First-principles data

We ran GLLB-SC on rutile SnO2 (P42/mnm) (at 12 GPa) and found that its theoretical band gap is 3.76 eV. In the lab, SnO2 (rutile, P42/mnm) at ambient pressure shows a band gap of 3.8 eV (powder, UV-vis-NIR diffuse reflectance).
We ran DFT-HSE06 on Al1 O7 Sc1 Si2 (C2) (-0.75% biaxial strain in the (100) plane) and found that its theoretical band gap is 6.48 eV.
When TiSiO4 (P2) (-0.5% biaxial strain in the (001) plane) is calculated with DFT-HSE06, the theoretical band gap is 5.80 eV.
We ran r2SCAN+rVV10 on Ca2 Cd1 Cl8 Sn1 (P4mm) and found that its theoretical band gap is 2.36 eV.